Computed values

We ran AM05 on fluorite-type PbF2 and found that its a-axis lattice constant is 5.932 Å. Experiment gives it a = 5.925 Å (fluorite).

We ran rev-vdW-DF2 on ZrGeO4 (I41/a) and found that its formation energy per atom is -2.72 eV atom⁻¹.

When zincblende AlSb is calculated with PBE, the a-axis lattice constant is 6.226 Å. As measured, AlSb (F-43m) has a = 6.136 Å (sphalerite, 298 K).

We ran r²SCAN on orthorhombic YFeO3 (remark: the highest polar mode's) and found that its zone-centre transverse optical phonon frequency is 545 cm^-1.

When Na3VB6O13 (P212121, #19) is calculated with HSE06 (remark: it relaxed far from the starting structure), the calculated direct band gap is 5.40 eV.

When GdPd3 (Pm-3m) is calculated with rev-vdW-DF2, the formation energy per atom is -0.87 eV atom⁻¹. In the lab, GdPd3 (Pm-3m) shows a formation enthalpy of -319 kJ/mol (powder, direct synthesis calorimetry).

When α-NiS (P63/mmc) is calculated with HSE06+D3 (remark: D3 may have made this false), the calculated direct band gap is 2.50 eV.

We ran r2SCAN0 on rocksalt NiO and found that its calculated direct band gap is 6.60 eV. As measured, NiO (R-3m) has a band gap of 4.0 eV (powder, O K-edge x-ray emission and absorption).